Simulation summary

At the B3LYP level, BaMn2P2 [No. 139] shows an E_form of -1.05 eV per atom.

According to revPBE, rutile F2Mn (remark: of the electrons alone, at long wavelengths) has an optical index n of 1.65 and a Δn of 0.00624. As measured, it has a refractive index of 1.4 (single crystal, at 6000 nm) and a size of the birefringence of 0.029 (at 632 nm).

According to r2SCAN0, Cs2ZnGe3Te8 [P212121] has an a of 8.228 Å, a b-axis lattice constant of 13.747 Å and a cell parameter along the c axis of 18.941 Å. When it is measured, a = 8.134, b = 13.114, c = 18.826 Å (293 K, diffraction, on the paper's own axes).

At the HSE06+D3 level, hexagonal B2Re shows a G_iso of 320 GPa, a Young's modulus (isotropic average) of 753 GPa, an orientation-averaged Poisson's ratio of 0.177, a second-order elastic constant C11 of 738 GPa, a second-order elastic constant C12 of 186 GPa and a second-order elastic constant C13 of 132 GPa. Experiment gives it a shear modulus of 276 GPa (polycrystal, 300 K, resonant ultrasound spectroscopy), a Young's modulus of 642 GPa (polycrystal, 300 K, resonant ultrasound spectroscopy), a Poisson's ratio of 0.163 (polycrystal, 300 K, resonant ultrasound spectroscopy), a C11 of 674 GPa (hexagonal B2Re type, 295 K, resonant ultrasound spectroscopy), a C12 of 192 GPa (hexagonal B2Re type, 295 K, resonant ultrasound spectroscopy) and a C13 of 185 GPa (295 K, resonant ultrasound spectroscopy).

According to r2SCANh, Li2Pt3B [P4332] has an E_form of -0.64 eV per atom.

According to r2SCAN0, NASICON-type O12P3RbTi2 has a V/N of 12.9 Å^3/atom. Measurements on O12P3RbTi2 (R-3c) find a volume of 12.97 Å³/atom (295 K, diffraction).

According to HSE06+D3, B3NaO5 [No. 14] has an E_form of -2.50 eV per atom. Measurements on it find a formation enthalpy of -2299.1 kJ/mol (monoclinic, 298 K).

At the rVV10 level, GeNa2S4Sr [No. 161] shows a computed direct band gap of 2.29 eV. When it is measured, the band gap is 3.8 eV (powder, optical absorption edge).

According to hybrid DFT (HSE06), CdCsGdSe3 [No. 63] (on the r2SCAN+rVV10 structure) has a computed electronic band gap of 3.11 eV. When it is measured, the band gap is 2.6 eV (single crystal, (010) face).

At the revPBE level, Ga2Y [No. 191] shows a V/N of 21.6 Å^3/atom. In the lab, it shows a volume of 21.05 Å³/atom (diffraction).

According to SCAN, corundum-type O3V2 has a computed electronic band gap of 0.35 eV. Experimentally, O3V2 (monoclinic, C2/c) has an optical gap of 0.66 eV (low-temperature insulating phase).

At the DFT-PBE level, Cr3Si-type GeV3 shows an E_form of -0.33 eV per atom. Measurements on it find a formation enthalpy of -141.2 kJ/mol (cubic, 298 K).

According to r2SCAN, corrected for spin-orbit coupling, Ga2S5Sn2 [No. 33] has a computed electronic band gap of 1.93 eV. As measured, Ga2S5Sn2 (orthorhombic) has a band gap of 2.02 eV.

At the optB88-vdW level, Heusler Pd2TiSn [Fm-3m] shows an E_form of -0.58 eV per atom.

According to DFT-PBEsol, Ni2Si [No. 62] has an incompressibility of 219 GPa. Experimentally, it has a bulk modulus of 147 GPa (orthorhombic Pbnm, x-ray diffraction).

According to r2SCANh, chalcopyrite CuGaTe2 [No. 122] has a V/N of 27.2 Å^3/atom.